Calculations on the (11-20) surface of MgZnO2 (R-3m) (6.0 Å film) with HSE06@PBE yield a computed E_g (direct) of 2.797 eV. Experimentally, MgZnO2 (alloy, P63mc) has a band gap of 4.5 eV (film). With PBE+D3(BJ), we obtain for CdMgSSe (P3m1) an E_form of -0.99 eV atom⁻¹. With DFT-LDA, we obtain for a scandium-on-niobium substitution (Sc_Nb) in C₂NbSi (P6₃mc) (1-in-8 replacement) an average DOS within approximately ±0.4 eV of the Fermi level of 0.361 states/eV per atom. Calculations on the (010) surface of GeSn2N4 (P21/m) (5.0 Å film) with r2SCAN meta-GGA yield an ionization potential (IP) of 5.82 eV. Calculations on the (110) facet of antifluorite dilithium sulfide (Fm3̄m) (6.1 Å thick) with WC yield an electron affinity χ of 2.15 eV. Calculations on an aluminum-on-silicon substitution (Al_Si) in ordered Sn₀.₁Si₀.₄Ge₀.₅ (I4̄) (1-in-12 replacement) with DFT-LDA yield a unit-cell parameter a of 8.906 Å, a cell length c of 5.603 Å, an avg. dopant–NN distance (4 neighbors) of 2.444 Å and a relative change in mean atomic volume of 0.738 %. With DFT (PBEsol), we obtain for TaSiC2 (R3m) an E_form of 0.11 eV atom⁻¹. With DFT (PBEsol), we obtain for a neutral O vacancy (site 6 of 8) in HfTi3O8 (Pm) (24-atom cell) a computed max. energy gap near E_F of 2.568 eV and a computed energy of the lowest unoccupied state relative to the highest occupied state of 0.185 eV. Calculations on a strontium-on-calcium substitution (Sr_Ca) (5-fold site) in AlBiCa₄ (P4mm) (1-in-16 replacement) with DFT (PBE) yield an energy of substitution of -0.16 eV. Calculations on the (112̄0) facet of ordered ZnSe₀.₅Te₀.₅ (P3m1) (6.1 Å thick) with WC yield an electron affinity χ of 3.51 eV. Calculations on copper thiogallate (P4/mmm) with PBEsol+D3(BJ) yield an average DOS within approximately ±0.4 eV of the Fermi level of 0.369 states/eV per atom. Calculations on the (100) facet of ruthenium diboride (Pmmn) (4.3 Å thick) with DFT (PBEsol) yield an average DOS within approximately ±0.2 eV of the Fermi level of 0.454 states/eV per atom. Calculations on a neutral Si vacancy in diamond cubic Si (Fd-3m) (32-atom cell, from the pure elements) with EDIP (force field) yield a formation energy E_f of 3.23 eV. In experiments on Si (Fd-3m), the vacancy formation energy is 3.6 eV (EPR). Calculations on the (10-10) surface of wurtzite ZnO (P63mc) (5.6 Å film) with HSE06@PBE yield an electron affinity χ of 4.38 eV. Measurements on the (10-10) surface of ZnO (P63mc) find an electron affinity of 4.6 eV (single crystal, (10-10) face, sputtered and annealed, extrapolated to time zero after annealing, ARUPS). Calculations on a silicon-on-gallium substitution (Si_Ga) in ordered In₁.₅Ga₀.₅O₃ (R3) (1-in-4 replacement) with SevenNet-0 (machine-learned potential) yield an energy of substitution of -1.43 eV. Calculations on CsGaSe3 (P21/c) with DFT (PBE) yield an average distance between Ga and its 4 nearest neighbours of 2.449 Å. Calculations on CCrN₂Nb₂ (Imm2) with DFT-LDA yield an average DOS within approximately ±0.2 eV of the Fermi level of 0.485 states/eV per atom, a spin polarization around the Fermi energy of 21.86 % and a largest on-site spin moment of 2.165 Bohr magnetons. With HSE06@PBE, we obtain for the (110) facet of sodium lanthanum disulfide (I4₁/amd) (8.1 Å thick) a computed VBM–CBM gap of 3.62 eV. With HSE06@PBE, we obtain for a 2D sheet of ordered In₀.₅Ga₀.₅Se (P3m1) (1 layer thick) a computed E_g (direct) of 2.425 eV. Calculations on a (010) film of TiSi (about 8 Å thick, with Hf for the outermost Ti) with LDA+SOC yield an average DOS within approximately ±0.2 eV of the Fermi level of 0.627 states/eV per atom. With DFT (PBEsol), we obtain for Ti2Co4AgAl (Cmmm) a volume of 12.3 Å3/atom. With PET-OMat-S+D3(BJ) (machine-learned potential), we obtain for a 2D sheet of S₄SnZr (P2/m) (2 monolayers) a cleavage energy E_cl of 0.38 J m-2. Calculations on the (100) facet of ReSi₄V (C2/m) (19.1 Å thick) with revPBE yield a computed VBM–CBM gap of 0.00 eV. Calculations on BaPbHfSnO6 (I-4) with DFT (PBE) (remark: doubtful: the cell and its end members may not have kept one structure) yield a mixing energy relative to BaPbHf₂O₆ and BaPbSn₂O₆ in the I4̄2m structure of -17.07 meV per atom. With DFT-LDA, we obtain for Bi₂GeTe₄ (R3̄m) a computed VBM–CBM gap of 0.42 eV. Measurements on it find a band gap of 0.18 eV. Calculations on the (10-10) surface of Cd3MgZn2O6 (P31m) (10.1 Å film) with DFT-LDA (remark: doubtful: it includes the strain energy of another functional's geometry) yield an E_surf of 1.07 J m-2. With DFT (PBEsol), we obtain for the (10-10) surface of Co2NiSi6 (P-3m1) (6.5 Å film) a computed VBM–CBM gap of 0.00 eV. Calculations on the (112̄0) facet of ordered Ge₀.₇₅Si₀.₂₅ (P3m1) (10.0-Å-thick slab passivated with hydrogen) with DFT (PBE) yield an ionization potential (IP) of 4.57 eV. With PBE+D3(BJ), we obtain for AuGa₂ (I4/mcm) (remark: doubtful: it includes the strain energy of another functional's geometry) an E_form of -0.13 eV atom⁻¹. Calculations on a neutral C vacancy (site 3 of 3) in SiC (Imm2) (30-atom cell) with DFT (PBE) yield a mean outward relaxation of the nearest neighbours around the defect of 0.084 Å and a max. displacement of host atoms of 0.427 Å. With DFT (PBEsol), we obtain for the (010) facet of CoNiPt (Imm2) (8.9 Å thick) an average DOS within approximately ±0.2 eV of the Fermi level of 1.253 states/eV per atom, a spin polarization around the Fermi energy of -66.89 % and a largest on-site spin moment of 2.016 Bohr magnetons. Calculations on the (111) surface of δ-TiH2 (Fm-3m) (12.8 Å film) with DFT (PBEsol) (remark: doubtful: it includes the strain energy of another functional's geometry) yield an E_surf of 1.59 J m-2.